According to GLLB-SC, Ga₂S₃ (gallium(III) sulfide) (Cm) (+0.8% axial strain in the [001] direction) (remark: doubtful) has a hole mass (harmonic mean over directions) of 1.189 m_e.

At the GGA-PBEsol level, Pb2CdSnS4 (P4mm) (+1.5% biaxial strain in the (001) plane) shows a calculated band gap of 0.00 eV.

According to rev-vdW-DF2, Ti₄N₃ (titanium nitride) (I4/mmm) has a density of states within about 0.2 eV of the Fermi level of 0.555 states/eV per atom.

According to MS2, BaCaHf2O6 (P4/mmm) (remark: doubtful: it includes the strain energy of another functional's geometry) has a formation energy of -3.49 eV per atom.

According to HSE06@PBE, CaPbSn₂O₆ (calcium lead tin oxide) (Fm3̄m) has a calculated smallest direct gap of 3.368 eV.

According to AM05, V4GaGeC2 (P-6m2) has a formation energy of -0.58 eV per atom.

At the SCAN level, intermetallic Co₂AuSn (P4/mmm) shows a density of states within about 0.2 eV of the Fermi level of 0.648 states/eV per atom, a mean Fermi velocity of 4.034 10⁵ m/s, a spin polarisation near the Fermi level of -45.61 % and a largest spin moment on one atom of 1.507 μB.

At the r²SCAN level, YBO₃ (yttrium borate) (R3̄c) shows a formation energy of -3.39 eV per atom.

At the GGA-PBEsol level, Co₂Cu₂HfZn₂Zr (P4̄m2) shows a volume of 13.8 Å³ per atom.

At the HSEsol level, Au (Fm-3m) (-1.5% biaxial strain in the (111) plane) shows a density of states within about 0.2 eV of the Fermi level of 0.230 states/eV per atom and a mean Fermi velocity of 16.62 10⁵ m/s.

According to MACE-MPA-0 (machine-learned potential), SrCaO₂ (strontium calcium oxide) (P3̄m1) has a volume of 15.9 Å³ per atom.

According to r²SCAN+SOC, PuTl3 (Pm-3m) has a magnetic moment of 0.00 μB per atom.

According to M06-SX, Cd₃HgTe₄ (cadmium mercury telluride) (Fmm2) (+1.5% axial strain in the [110] direction) has a calculated smallest direct gap of 1.113 eV. In experiments on Cd0.75Hg0.25Te (alloy, F-43m), the optical gap is 1.15 eV (film, electrodeposited as x = 0.72, annealed at 300 C with Hg loss, optical absorption).

According to PET-OMat-S (machine-learned potential), intermetallic Nb₂MoIr₃Co₆ (Pmmm) ((001) biaxial strain, ε = +1.2%) has an energy relative to the unstrained cell of 4.226 meV/atom and a mean in-plane stress, positive in tension of 4.261 GPa.

At the GGA-PBEsol level, Pd3Bi2Se2 (C2/m) (+1.5% uniaxial strain along [001], other dimensions held) shows a density of states within about 0.4 eV of the Fermi level of 0.340 states/eV per atom, an energy relative to the unstrained cell of 1.223 meV/atom and a uniaxial stress, positive in tension of 1.296 GPa.

At the HSE level, Pb₂CdSnTe₄ (lead cadmium tin telluride) (R3m) (-1.5% axial strain in the [0001] direction) (remark: doubtful: the cell may not be fully relaxed) shows a mean distance to the nearest neighbour of 3.151 Å, a shortest distance from Cd to its first shell of neighbours of 3.059 Å and a longest distance from Cd to its first shell of neighbours of 3.097 Å.

At the MACE-MPA-0 (machine-learned potential) level, CuInSe2 (R-3m) (-1.5% biaxial strain in the (0001) plane) shows an energy relative to the unstrained cell of 3.453 meV/atom and a mean in-plane stress, positive in tension of -1.802 GPa.

At the HISS level, intermetallic Pd₃In₂Sn₃ (R3̄m) shows a calculated band gap of 0.00 eV.

At the r²SCAN level, Ba₂Cl₂CuO₂ (I4/mmm) shows a density of states within about 0.2 eV of the Fermi level of 0.126 states/eV per atom.

At the SCAN+rVV10 level, Zn₂AlBiO₆ (zinc aluminum bismuth oxide) (R3) shows a formation energy of -1.80 eV per atom.

According to r²SCAN, Ti₂InTe₄ (titanium indium telluride) (P2/m) has a shear modulus (Hill average) of 17.25 GPa, a Young's modulus (Hill average) of 42.94 GPa, a Poisson's ratio (Hill average) of 0.245, a longitudinal speed of sound in a polycrystal of 3.043 km/s, a transverse speed of sound in a polycrystal of 1.769 km/s and an elastic Debye temperature of 186.0 K.

At the HISS+SOC level, C₂In₂TiZr₃ (P3m1) shows a volume of 17.3 Å³ per atom.

At the GGA-PBEsol level, delafossite CoO₂Pt (+1.5% axial strain in the [0001] direction) shows a calculated band gap of 0.00 eV. In the lab, unstrained CoO2Pt (delafossite 3R, R-3m) shows a band gap of 0 eV (metallic, no gap).

At the LDA level, Cd₅MgS₅Se (Cm) shows a hole mass (harmonic mean over directions) of 0.345 m_e.